{"compound": "AgBiCdSe3", "space_group": "Imm2", "method": "r2SCAN+rVV10", "volume per atom [Å3/atom]": 24}
{"compound": "RbSiHF6", "space_group": "P1", "method": "r2SCAN meta-GGA", "volume per atom [Å3/atom]": 13}
{"compound": "TlCu2Se2 (thallium copper selenide)", "space_group": "I4/mmm", "method": "r2SCAN meta-GGA", "volume per atom [Å3/atom]": 21}
{"compound": "shandite-type Pb2Ni3Se2", "method": "r2SCAN+rVV10", "volume per atom [Å3/atom]": 18, "measured": "volume = 18.59 Å³/atom (diffraction)"}
{"compound": "Rb2AuCl6 (rubidium gold chloride)", "space_group": "Cmmm", "method": "rev-vdW-DF2", "volume per atom [Å3/atom]": 31}
{"compound": "ZrCuSi2 (zirconium copper silicide)", "space_group": "P4/nmm", "method": "r2SCAN meta-GGA", "volume per atom [Å3/atom]": 15}
{"compound": "Li2UO4 (lithium uranate)", "space_group": "R-3m", "method": "r2SCAN+U", "volume per atom [Å3/atom]": 11, "measured": "Li2UO4 (Pnma): volume = 11.73 Å³/atom (diffraction)"}
{"compound": "GeO2 (germanium dioxide)", "space_group": "I-42d", "method": "r2SCAN meta-GGA", "volume per atom [Å3/atom]": 16, "measured": "GeO2 (P42/mnm): volume = 9.21 Å³/atom (diffraction)"}
{"compound": "LiNbO3-type ScFeO3", "method": "r2SCAN+U", "volume per atom [Å3/atom]": 11}
{"compound": "RbSO2F (rubidium fluorosulfite)", "space_group": "P2_1/m", "method": "r2SCAN meta-GGA", "volume per atom [Å3/atom]": 19, "measured": "volume = 19.46 Å³/atom (diffraction)"}
{"compound": "orthorhombic thallium iodide", "method": "r2SCAN meta-GGA", "volume per atom [Å3/atom]": 40, "measured": "volume = 38.86 Å³/atom (diffraction)"}
{"compound": "Pb2ScTaO6 (lead scandium tantalate)", "space_group": "R3", "method": "r2SCAN meta-GGA", "volume per atom [Å3/atom]": 14}
{"compound": "ZrOS (zirconium oxysulfide)", "space_group": "P2_13", "method": "r2SCAN+rVV10", "volume per atom [Å3/atom]": 15, "measured": "volume = 15.40 Å³/atom (diffraction)"}
{"compound": "MgNiN (magnesium nickel nitride)", "space_group": "P-6m2", "method": "r2SCAN+rVV10", "volume per atom [Å3/atom]": 13}
{"compound": "RaCaRh2H6 (radium calcium rhodium hydride)", "space_group": "P4/mmm", "method": "r2SCAN meta-GGA", "volume per atom [Å3/atom]": 11}
{"compound": "NaCaTaS4 (sodium calcium tantalum sulfide)", "space_group": "Pnma", "method": "r2SCAN+rVV10", "volume per atom [Å3/atom]": 26}
{"compound": "KNi3HgS2 (potassium nickel mercury sulfide)", "space_group": "R-3m", "method": "r2SCAN meta-GGA", "volume per atom [Å3/atom]": 21}
{"compound": "GaSi2P", "space_group": "R3m", "method": "r2SCAN meta-GGA", "volume per atom [Å3/atom]": 20}
{"compound": "sodalite-type Ga3Li4Si3O12Cl", "method": "r2SCAN+rVV10", "volume per atom [Å3/atom]": 13}
{"compound": "PuCo6Ni6B6 (plutonium cobalt nickel boride)", "space_group": "R-3m", "method": "r2SCAN meta-GGA", "volume per atom [Å3/atom]": 10}
{"compound": "Rb3Au3P2", "space_group": "R-3m", "method": "r2SCAN+rVV10", "volume per atom [Å3/atom]": 28}
{"compound": "Si8BAs", "space_group": "P1", "method": "r2SCAN meta-GGA", "volume per atom [Å3/atom]": 19}
{"compound": "InZnGeN3", "space_group": "P2_1", "method": "r2SCAN meta-GGA", "volume per atom [Å3/atom]": 13}
{"compound": "La-Ni-In compound La2Ni2In", "space_group": "Cmmm", "method": "r2SCAN meta-GGA", "volume per atom [Å3/atom]": 23}
{"compound": "Hg3SnF6 (mercury tin fluoride)", "space_group": "Pnnm", "system": "nonmagnetic calculation", "method": "r2SCAN meta-GGA", "volume per atom [Å3/atom]": 18}
{"compound": "Ca-Hg compound CaHg3", "space_group": "P6_3/mmc", "method": "r2SCAN meta-GGA", "volume per atom [Å3/atom]": 25}
{"compound": "ReGa3", "space_group": "Pnma", "method": "r2SCAN meta-GGA", "volume per atom [Å3/atom]": 16}
{"compound": "rock-salt cesium chloride", "method": "rev-vdW-DF2", "volume per atom [Å3/atom]": 42, "measured": "volume = 43.24 Å³/atom (diffraction)"}
{"compound": "Li2ThP2 (lithium thorium phosphide)", "space_group": "P-3m1", "method": "r2SCAN meta-GGA", "volume per atom [Å3/atom]": 21}
{"compound": "Li-Mg-Au-Cd compound Li2Mg2AuCd5", "space_group": "R-3m", "method": "r2SCAN meta-GGA", "volume per atom [Å3/atom]": 19}
{"compound": "Pd3HgTl2", "space_group": "P6/mmm", "method": "r2SCAN meta-GGA", "volume per atom [Å3/atom]": 21}
{"compound": "Ba2SnI6 (barium tin iodide)", "space_group": "P-3", "method": "r2SCAN+rVV10", "volume per atom [Å3/atom]": 40}